Calculated properties

1. MnGe [P6/mmm], on the lattice of MnSn: HISS calculated VBM–CBM gap 0.0 eV; vs observed: unstrained MnGe (P213): band gap 0 eV (a metal, no gap)
2. hcp Ru [P63/mmc], -1% uniaxial strain along [1-100]: PET-MAD-S 1.6 (machine-learned potential) E(ε) − E(0) 1.715 meV/atom, σ (uniaxial, tension positive) -4.050 GPa
3. MgCN2 [I-4m2]: HSE06+BSE binding energy E_b of the lowest-energy direct exciton 1.563 eV, n_BSE(589 nm) 1.744
4. Sn3GeSi2 [P-1]: DFT (PBEsol) (remark: doubtful: it relaxed to a cell whose proportions differ from the given one's by over 8%) volume 27 Å³ per atom